tetragonal zircon BiVO4 (I41/amd)
functional: r2SCAN
volume: 14.4 A^3/atom
experiment: volume = 14.63 Å³/atom (diffraction)

LaTeSe2O (P4/nmm, #129)
functional: PBEsol
volume: 23.1 A^3/atom

Zn-In-Sn compound ZnInSn (F-43m, #216)
functional: r2SCAN
volume: 24.1 A^3/atom

Y2ZrC3 (yttrium zirconium carbide) (C2/m, #12)
functional: PET-MAD-S 1.6 (machine-learned potential)
volume: 15.4 A^3/atom

Ta2AlC (tantalum aluminum carbide) (Cmcm, #63)
functional: PBEsol
volume: 14.1 A^3/atom

AuCoS2 (gold cobalt sulfide) (P2/c, #13)
functional: r2SCAN
volume: 16.6 A^3/atom

B2 YZn (Pm-3m, #221)
functional: LDA
volume: 20.7 A^3/atom
experiment: volume = 22.56 Å³/atom (diffraction)

Cu2Ni3Ge2 (copper nickel germanide) (R-3m, #166)
functional: r2SCAN
volume: 12.1 A^3/atom

SrAl2TiO6 (C2/c)
functional: rigid-ion Morse (force field)
volume: 13.4 A^3/atom

SrPbPt2F12 (strontium lead platinum fluoride) (R-3m, #166)
functional: r2SCAN
volume: 13.4 A^3/atom

ZrTi3Fe4H4 (zirconium titanium iron hydride) (Fmm2, #42)
functional: r2SCAN+rVV10
remark: doubtful: the cells may be in different spin or electronic states, so their differences needn't come from the stated change
volume: 9.7 A^3/atom

Sr3AsBi (Pmmn)
functional: HSE06
volume: 36.5 A^3/atom